According to DFT-PBEsol, BiCsGeS4 (space group P21/c, #14) has an E_f of -0.7 eV atom⁻¹.
At the r²SCANh level, cubic TiSrO3 (space group Pm-3m, #221) shows a cell volume per atom of 12 Å³/atom. In experiments on it, the volume is 11.85 Å³/atom (diffraction).
At the r²SCAN+D4 level, hP12-WB2 (space group P63/mmc) shows a unit-cell parameter a of 3.002 angstrom and a cell parameter along the c axis of 13.935 angstrom. Experiment gives WB2 (P63/mmc) a = 2.981 Å (powder, 300 K, X-ray diffraction).
At the B3LYP level, Tl3AsS4 (space group Pnma, #62) (remark: it relaxed far from the starting structure) shows an E_f of -0.4 eV atom⁻¹.
According to DFT (LDA), zinc blende ZnS (space group F-43m, #216) has a calculated band gap of 2.1 eV. Experimentally, it has a band gap of 3.54 eV (sphalerite, 298 K).
According to BLYP, GdPt2 (space group Fd-3m) has an E_f of -1.1 eV atom⁻¹. When it is measured, the formation enthalpy is -299.9 kJ/mol, or -1.036 eV/atom (powder, direct synthesis calorimetry).
At the rev-vdW-DF2 level, rock salt EuS shows a magnetic moment of 3.5 Bohr magnetons per atom. When EuS (Fm-3m) is measured, the saturation moment per atom is 3.45 μB.
At the r²SCAN0 level, Cu3Bi6S10I (space group Pnma, #62) (geometry: r2SCAN) shows a calculated smallest direct band-gap energy Eg,dir of 2.17 eV.
At the HSEsol level, Sb2O3 (space group Fd-3m) shows a calculated band gap of 4.1 eV. In experiments on it, the band gap is 4.2 eV (senarmontite).
According to vdW-DF2, rhombohedral AlLaO3 (space group R-3c, #167) has a B0 of 170 GPa. Experiment gives AlLaO3 (R-3c) a bulk modulus of 177 GPa (rhombohedral perovskite, XRD).
According to OFR2, Ga3Co (space group P42/mnm, #136) has a magnetic moment of 0.0 Bohr magnetons per atom.
According to OFR2, zinc blende GaP (space group F-43m, #216) has a modulus of elasticity in shear (isotropic) of 54.4 GPa, a Young's modulus (isotropic average) of 136 GPa, a polycrystalline Poisson's ratio ν of 0.248, a second-order elastic constant C11 of 141 GPa, a second-order elastic constant C12 of 64.6 GPa and a second-order elastic constant C13 of 64.6 GPa. In experiments on GaP (F-43m), the shear modulus is 56 GPa (polycrystal, 298 K), the Young's modulus is 142 GPa, the Poisson's ratio is 0.307 (zincblende), the C11 is 141.2 GPa (cubic ZnS structure) and the C12 is 62.03 GPa (zinc blende, 300 K).
According to DFT-PBE, Li2GeO3 (space group Cmc21, #36) (remark: without LO-TO splitting) has a highest phonon wavenumber at q = 0 (without LO–TO splitting) of 765 cm^-1.
At the DFT-PBE level, Ga3SmK3B12S12I (space group P6322, #182) shows a unit-cell parameter a of 13.053 angstrom and a cell parameter along the c axis of 9.358 angstrom. In experiments on it, a = 12.921, c = 9.318 Å (293 K, diffraction).
According to r²SCANh, In3Ce (space group Pm-3m, #221) has a spin magnetic moment of Ce of 1.02 μ_B. In the lab, In3Ce (Pm-3m) shows an ordered moment of 0.65 μB (AuCu3 type, for Ce).
According to PBE+D3, pyrite-type MnS2 has a second-order elastic constant C33 of 377 GPa, a second-order elastic constant C44 of 83.2 GPa and a second-order elastic constant C66 of 83.2 GPa.